Simulation summary

Task: estimate the revPBE result for ordered Hf₀.₅Ti₀.₅O₂ (space group #88).
Answer: theoretical smallest direct gap 3.259 eV

Q: What does r²SCAN give for Cr₂O₃ (space group #167)?
A: The theoretical smallest direct gap is 2.535 eV.
In experiments on Cr2O3 (corundum, R-3c), the smallest direct gap is 3.2 eV (film, 300 K, UV-Vis-IR absorption).

Task: estimate the GGA-PBE result for SnGeSTe (space group Cm) (-3% uniaxial strain along [010], other dimensions held).
Answer: theoretical smallest direct gap 0.398 eV

Task: estimate the r²SCAN result for Pb₃HfTi₂O₉ (space group #65) (under an applied pressure of 6 GPa).
Answer: theoretical smallest direct gap 2.492 eV

Task: estimate the HSE result for RbCaHfNbO₆ (space group #216).
Answer: theoretical smallest direct gap 3.873 eV

Q: What does PBE+D3(BJ) give for InAlSb2 (space group P3m1)?
A: The theoretical smallest direct gap is 0.381 eV.

Task: estimate the HSE result for La₂YCu₃O₆ (space group #12) (same cell size and shape as YIn₂Cu₃O₆).
Answer: theoretical smallest direct gap 3.727 eV

Q: What does HSE give for monoclinic ZnP₂?
A: The theoretical smallest direct gap is 1.514 eV.
Experiment gives it a band gap of 1.6 eV (beta, monoclinic, exciton optical spectroscopy).